[hybrid DFT (HSE06)] CsCdScTe3 (space group No. 63): theoretical E_gap = 1.79 eV
[DFT (r2SCAN)] SnClF (space group No. 129): cell volume per atom = 19.7 Å³/atom; vs experiment: SnClF (Pnma): volume 22.59 Å³/atom (diffraction)
[hybrid DFT (HSE06)] Be7Te5Se2 (space group No. 4): theoretical E_gap = 3.08 eV
[VASP (PBE)] ⅓ CF3 + ⅓ CH3 + ⅓ P on Si(111) at −0.5% strain: ΔE_graft = 0.276 eV per site, IP = 5.29 eV, χ = 4.77 eV